1. Pr$_{2}$CuO$_{4}$ (I4/mmm, no. 139), -3% uniaxial strain along [100]: DFT-PBEsol c-axis lattice parameter 11.77 Å, density ρ 7.662 g cm⁻³, mean nearest-neighbour (NN) spacing 2.132 Å, minimum distance from Pr to its nearest neighbors 2.287 Å, distance from Pr to its farthest first-shell neighbor 2.617 Å, avg. transverse strain ε$_{T}$ 1.082 % [experimental value: unstrained Pr2CuO4 (I4/mmm): a = 3.962, c = 12.214 Å (diffraction)]
2. TaNbCN (P4/mmm, no. 123), -1.2% biaxial strain in the (100) plane: DFT-r2SCAN c-axis lattice parameter 4.404 Å, density ρ 11.55 g cm⁻³, mean nearest-neighbour (NN) spacing 2.202 Å, minimum distance from N to its nearest neighbors 2.202 Å, distance from N to its farthest first-shell neighbor 2.213 Å, ε$_{⊥}$ (normal to the (100) plane) 0.960 %
3. Sn2GeSiO8 (I-4), +0.75% biaxial strain in the (100) plane: DFT-PBEsol c-axis lattice parameter 10.78 Å, density ρ 6.345 g cm⁻³, mean nearest-neighbour (NN) spacing 1.788 Å, minimum distance from Sn to its nearest neighbors 2.065 Å, distance from Sn to its farthest first-shell neighbor 2.280 Å, ε$_{⊥}$ (normal to the (100) plane) -0.702 %
4. Pb$_{2}$ZrSnO$_{6}$ (P4mm, no. 99), -2.25% biaxial strain in the (100) plane: DFT-PBEsol c-axis lattice parameter 8.107 Å, density ρ 8.752 g cm⁻³, mean nearest-neighbour (NN) spacing 2.124 Å, minimum distance from Zr to its nearest neighbors 1.984 Å, distance from Zr to its farthest first-shell neighbor 2.119 Å, ε$_{⊥}$ (normal to the (100) plane) 1.564 %
5. SnGeSeTe (R3m), -0.5% biaxial strain in the (11-20) plane: DFT-PBE c-axis lattice parameter 21.59 Å, density ρ 5.911 g cm⁻³, mean nearest-neighbour (NN) spacing 2.863 Å, minimum distance from Se to its nearest neighbors 2.860 Å, distance from Se to its farthest first-shell neighbor 3.099 Å, ε$_{⊥}$ (normal to the (11-20) plane) 0.240 %
6. CaSnSe2 (R-3m), +1.5% biaxial strain in the (11-20) plane: DFT-PBE c-axis lattice parameter 21.42 Å, density ρ 4.664 g cm⁻³, mean nearest-neighbour (NN) spacing 3.015 Å, minimum distance from Ca to its nearest neighbors 2.998 Å, distance from Ca to its farthest first-shell neighbor 3.041 Å, ε$_{⊥}$ (normal to the (11-20) plane) -1.086 %
7. SnSi$_{5}$C$_{6}$ (P3m1, no. 156), +0.75% biaxial strain in the (10-10) plane: DFT-r2SCAN c-axis lattice parameter 15.71 Å, density ρ 4.030 g cm⁻³, mean nearest-neighbour (NN) spacing 1.907 Å, minimum distance from Si to its nearest neighbors 1.849 Å, distance from Si to its farthest first-shell neighbor 1.937 Å, ε$_{⊥}$ (normal to the (10-10) plane) -0.252 %
8. Ga2PAs (P-4m2), -0.5% biaxial strain in the (100) plane: DFT-PBEsol c-axis lattice parameter 11.02 Å, density ρ 4.808 g cm⁻³, mean nearest-neighbour (NN) spacing 2.387 Å, minimum distance from As to its nearest neighbors 2.423 Å, distance from As to its farthest first-shell neighbor 2.429 Å, ε$_{⊥}$ (normal to the (100) plane) 0.279 %
9. Hf$_{3}$Zr$_{3}$TiN$_{7}$ (I4mm, no. 107), -3.6% biaxial strain in the (100) plane: DFT-PBE c-axis lattice parameter 30.52 Å, density ρ 10.22 g cm⁻³, mean nearest-neighbour (NN) spacing 2.154 Å, minimum distance from Zr to its nearest neighbors 2.114 Å, distance from Zr to its farthest first-shell neighbor 2.258 Å, ε$_{⊥}$ (normal to the (100) plane) 2.635 %
10. VZn$_{2}$Al (P4/mmm, no. 123), -1% biaxial strain in the (100) plane: DFT-PBE c-axis lattice parameter 3.856 Å, density ρ 6.214 g cm⁻³, mean nearest-neighbour (NN) spacing 2.689 Å, minimum distance from V to its nearest neighbors 2.689 Å, distance from V to its farthest first-shell neighbor 2.719 Å, ε$_{⊥}$ (normal to the (100) plane) 0.680 %
11. Ni$_{4}$AgCuSn$_{2}$ (P4/mmm, no. 123), -1% uniaxial strain along [100]: DFT-PBEsol c-axis lattice parameter 6.402 Å, density ρ 9.924 g cm⁻³, mean nearest-neighbour (NN) spacing 2.573 Å, minimum distance from Ag to its nearest neighbors 2.653 Å, distance from Ag to its farthest first-shell neighbor 3.201 Å, avg. transverse strain ε$_{T}$ 0.462 %
12. RbAsF$_{6}$ (R-3, no. 148), at 3 GPa: DFT-PBE (remark: doubtful) c-axis lattice parameter 14.62 Å
13. SrLa$_{2}$Cu$_{2}$O$_{6}$ (I4/mmm, no. 139), -2% uniaxial strain along [100]: DFT-PBEsol c-axis lattice parameter 19.81 Å, density ρ 6.845 g cm⁻³, mean nearest-neighbour (NN) spacing 2.107 Å, minimum distance from O to its nearest neighbors 1.875 Å, distance from O to its farthest first-shell neighbor 2.322 Å, avg. transverse strain ε$_{T}$ 0.537 % [experimental value: unstrained SrLa2Cu2O6 (I4/mmm): a = 3.865, c = 19.941 Å]
14. ordered HgS$_{0.8}$Te$_{0.2}$ (I-4m2, no. 119), +1% biaxial strain in the (100) plane: DFT-r2SCAN c-axis lattice parameter 30.28 Å, density ρ 7.420 g cm⁻³, mean nearest-neighbour (NN) spacing 2.615 Å, minimum distance from S to its nearest neighbors 2.588 Å, distance from S to its farthest first-shell neighbor 2.603 Å, ε$_{⊥}$ (normal to the (100) plane) -1.041 %
15. Co$_{2}$CuAl$_{2}$ (R-3m, no. 166), -1.2% biaxial strain in the (0001) plane: DFT-PBE (remark: doubtful) c-axis lattice parameter 30.89 Å, minimum distance from Co to its nearest neighbors 2.460 Å, ε$_{⊥}$ (normal to the (0001) plane) 0.799 %
16. layered perovskite Sr2RuO4 (I4/mmm), +2% uniaxial strain along [100]: DFT-PBE c-axis lattice parameter 12.87 Å, density ρ 5.763 g cm⁻³, mean nearest-neighbour (NN) spacing 2.129 Å, minimum distance from Sr to its nearest neighbors 2.448 Å, distance from Sr to its farthest first-shell neighbor 2.767 Å, avg. transverse strain ε$_{T}$ -0.626 % [experimental value: unstrained Sr2RuO4 (K2NiF4 type, I4/mmm): a = 3.87, c = 12.74 Å, density = 5.911 g/cm³]